GaAlSb2 in P-4m2; DFT (PBEsol); volume: 28.8 Å³/atom
As1 Li2 N1 Pb1 in P4/mmm, tetragonal, biaxial ε∥ = +1%, (001) plane; DFT-LDA; volume: 15.5 Å³/atom
KLaSn2O6 in Fm-3m; LDA+U; volume: 12.9 Å³/atom
ordered Si0.5Ge0.5 in P3m1, trigonal, biaxial ε∥ = +2.4%, (0001) plane; LAK; volume: 23.1 Å³/atom
Cd1 Nb1 in Pmma, orthorhombic; DFT (r2SCAN); volume: 19.1 Å³/atom
Al4 Cu1 Rh1 in P4/mmm, tetragonal, 12 GPa; DFT (PBEsol); volume: 14.9 Å³/atom
Te in Pmma; DFT (PBEsol); volume: 31.2 Å³/atom; vs experimental value: Te (P3221): volume = 33.77 Å³/atom (diffraction)
Cu2SeBr2 in Pmmm; rev-vdW-DF2; volume: 26.2 Å³/atom